formula, space group, functional, remark, calculated band gap [eV], expt.
Tl2TeF, C2/m, HSE, -, 1.46, -
Er1 O6 Re1 Sr2, "Fm-3m, #225", HSE, 4f levels left out, 0.16, -
Sb2AsP, Pm, r²SCAN+rVV10, -, 0.00, -
In2Mo15Se19, R-3c, HSE, -, 0.00, "band gap 0 eV (rhombohedral In2Mo15Se19 type, a metal, no gap)"
Cs1 Hf1 Rb1 Se3, "C2/c, #15", HSE, -, 2.59, -
Ge1 Hg1 Se4 Sr1, "Ama2, #40", r²SCAN+rVV10, -, 1.44, optical gap 2.42 eV (at an unstated temperature)
Mg1 O3 Sn1, "I4/mcm, #140", GW (G₀W₀@r²SCAN), -, 3.95, "Mg1 O3 Sn1 (phase not stated): optical gap 3.38 eV (film, direct allowed, spray-deposited from 1:1 Mg:Sn solution, annealed at 500 C, Tauc plot)"
C2 O4 Sn1, "C2/c, #15", HSE, -, 3.82, -
Ba3Lu2IrO9, P-3m1, r²SCAN, -, 0.80, -
Cu1 Ga2 S4, "P-42m, #111", HSE, -, 0.00, -
Cl5 Cs2 Ge1 Li1, "Cmc2_1, #36", HSE, -, 3.80, -
O6 Pb2 Ti1 Zr1, "P4mm, #99", HSE, -, 3.47, -
Cs2Mn3Se4, Ibam, HSE, -, 3.29, -
Br2 Cd1 I2 K2, "Ama2, #40", HSE, -, 4.26, -
Ga1 Na3 S3, "P2_1/c, #14", HSE, -, 3.98, -
As1 In1 O6 Zn2, "C2/c, #15", HSE, -, 3.23, -
As2 Cs2 Rb1, "C2/c, #15", HSE, -, 0.48, -
Br1 O4 Y3, "Cmcm, #63", GW (G₀W₀@r²SCAN), -, 6.35, -
Fe1 Mn2, "Cmcm, #63", r²SCAN, -, 0.00, -
Cd2OSe, I-42d, HSE, -, 0.84, -
Ba2 Ca1 Fe1 O6, "Fm-3m, #225", r²SCAN+U, -, 0.00, -
Ag2 Y3 Zn7, "R-3m, #166", r²SCAN, -, 0.00, -
C10H12AgN7O3, "P-1, #2", r²SCAN+rVV10, -, 2.59, -
Cs2 H4 O6 Te1, "C2/c, #15", HSE, -, 4.79, -